DFT results

Task: estimate the rigid-ion Morse (force field) result for rutile germanium dioxide (at 16 GPa).
Answer: volume 8.9 Å³/atom
When GeO2 (P42/mnm) at ambient pressure is measured, the volume is 9.22 Å³/atom (diffraction).

Q: What does DFT-PBE give for Si2GeSn [Pm] ((010) biaxial strain, ε = +3%)?
A: The energy relative to the unstrained cell is 18.11 meV/atom and the mean in-plane stress, positive in tension is 3.634 GPa.

Task: estimate the DFT-HSE06 result for Al2NP [R3m] ((0001) biaxial strain, ε = +3%).
Answer: calculated band gap 0.40 eV

Q: What does GLLB-SC give for ZnAl2ZrN4 [Pm]?
A: The electron effective mass is 0.36 m_e.